[DFT-PBE] Sn5Si7 (Cm), arsenic at the silicon position (site 2 of 7), 14.3% As-doped: density of states within about 0.4 eV of the Fermi level = 0.252 states/eV per atom
[PET-OMat-S (machine-learned potential)] β-indium monoselenide (P6_3/mmc), phosphorus at the selenium position, site fraction 1/16 (remark: doubtful: it includes the strain energy of another functional's geometry): substitution energy = 1.47 eV
[DFT-PBE] NbV (Pm-3m) (remark: doubtful: the cell and its end members may not have kept one structure): energy of mixing from V and Nb in the Im-3m structure = 56.18 meV/atom
[DFT-PBE] TaTiC2 (P4/mmm): density of states within about 0.2 eV of the Fermi level = 0.296 states/eV per atom, mean Fermi velocity = 6.958 10⁵ m/s
[DFT-PBE] Cs2AgSbCl6 (cesium silver antimony chloride) (I4/mmm), bromine at the chlorine position, site fraction 1/18 (remark: doubtful: it includes the strain energy of another functional's geometry): substitution energy = 0.29 eV
[DFT-PBEsol] (010)-oriented ordered Sr0.5Ca0.5Zn2P2 surface (C2/m), thickness t = 6.0 Å: surface energy = 0.85 J/m2
[DFT-PBE] Fe3Ni20B6 (Fm-3m), platinum at the nickel position (3-fold site), site fraction 1/20 (remark: doubtful: the average over energy may be far from the value at the Fermi level itself, and can even change the other way): density of states within about 0.4 eV of the Fermi level = 0.795 states/eV per atom, spin polarisation near the Fermi level = -26.96 %
[hybrid DFT (HSE06)] (110)-oriented rock-salt lithium chloride surface, thickness t = 3.6 Å: calculated smallest direct gap = 6.371 eV [measured: bulk LiCl (rock salt, Fm-3m): band gap = 9.4 eV (mostly low-temperature values)]
[DFT-PBEsol] MnFe2Ni3 (P2/m), (001) surface, 18.2 Å film: magnetic moment = 1.62 μB/atom
[PW91] (0001)-oriented 2H-silver surface, thickness t = 9.6 Å: density of states within about 0.2 eV of the Fermi level = 0.299 states/eV per atom
[hybrid DFT (HSE06)] ordered Hf0.5Ti0.5O2 (P2_1): calculated widest gap near the Fermi level = 4.026 eV, calculated gap between filled and empty levels = 4.026 eV [measured: Hf0.5Ti0.5O2 (orthorhombic, Pbcn): optical gap = 3.42 eV (nanostructure, nanocrystalline sputtered film, allowed indirect transition, optical transmission)]
[r2SCAN+rVV10] ZnCuRh4O8 (F-43m): calculated band gap = 0.00 eV
[PBEsol+D3(BJ)] 4H-gallium selenide: calculated band gap = 0.87 eV [measured: GaSe (P63mc): band gap = 2.3 eV (film, 3 layers, 77 K, scanning tunnelling spectroscopy)]
[DFT-PBEsol] GaN (gallium nitride), (10-10) slab, thickness t = 11.0 Å: electron affinity = 4.12 eV [measured: electron affinity = 4.06 eV ((10-10) face, scanning tunnelling spectroscopy in vacuum)]
[rev-vdW-DF2] MoVTe4 (P-6m2), neutral interstitial vanadium, 24-atom supercell, referenced to the pure elements: formation energy = 0.38 eV
[optB88-vdW] ordered In0.25Ga0.5Al0.25Sb (Pmm2): calculated gap between filled and empty levels = 0.065 eV
[PBE+D3(BJ)] 2H-molybdenum diselenide (P6_3/mmc), neutral interstitial selenium, in the selenium-rich limit, using a cell of 24 atoms: formation energy = 3.94 eV
[DFT (r2SCAN)] (010)-oriented ordered In0.75Ga0.25Sb surface (Cm), thickness t = 9.3 Å: electron affinity = 3.90 eV
[SevenNet-0 (machine-learned potential)] SrAuBi (P6_3/mmc): volume = 31.0 Å³/atom [measured: volume = 28.80 Å³/atom (diffraction)]
[DFT-PBEsol] IrPtNiAl3 (P4mm), neutral antisite nickel on the aluminum sublattice (next to 5 Al, 4 Ni and 4 Pt), 24-atom supercell, referenced to the pure elements (remark: doubtful): formation energy = 1.04 eV
[DFT (r2SCAN)] ordered K2Hf0.5Zr0.5F6 (C2) (remark: doubtful: it includes the strain energy of another functional's geometry): formation energy = -3.74 eV/atom
[DFT (r2SCAN)] PbGe7 (Pmm2): density of states within about 0.4 eV of the Fermi level = 0.053 states/eV per atom
[revPBE] (110)-oriented Fe2CoNi surface (P4/mmm), thickness t = 6.2 Å: calculated band gap = 0.00 eV
[DFT-PBE] Pb2Si3C5 (C2), (100) surface, 11.2 Å film: ionization potential = 3.99 eV
[DFT (LDA)] ordered Hf0.5Zr0.5S1.25Se0.75 (Cm), ultrathin sheet, thickness of 2 layers: electron effective mass = 0.34 m_e
[PBE+D3(BJ)] GeSSe (P2/m), ultrathin sheet, number of layers: 1: cleavage energy = 0.36 J/m2
[DFT-PBEsol] Sc4MgZnS8 (F-43m), neutral Zn-on-Sc antisite, 28-atom cell: mean outward shift of the defect site's first shell of neighbours = -0.030 Å, largest shift of a host atom = 0.043 Å
[DFT-PBEsol] alpha-cristobalite-like carbon dioxide, boron at the carbon position, 12.5% B-doped: lattice constant a = 4.083 Å, lattice constant c = 5.575 Å, mean distance from the doped site to its 4 nearest neighbours = 1.461 Å, change in volume per atom = 2.549 %
[DFT-PBEsol] (0001)-oriented 4H-germanium surface, film thickness: 13.4 Å, termination: H: calculated band gap = 0.21 eV
[vdW-DF-cx] (110)-oriented LaBi2 surface (Cmce), thickness t = 9.2 Å: density of states within about 0.2 eV of the Fermi level = 0.713 states/eV per atom
[DFT-PBEsol] LiNbS3 (R-3), Zn substituting for Li, 1 in 6: substitution energy = 1.25 eV
[DFT (r2SCAN)] ZrCuSiAs (P4/nmm), germanium at the silicon position, with 25% germanium and +2% equibiaxial strain parallel to (001) in the ordered crystal's frame: density of states within about 0.4 eV of the Fermi level = 0.182 states/eV per atom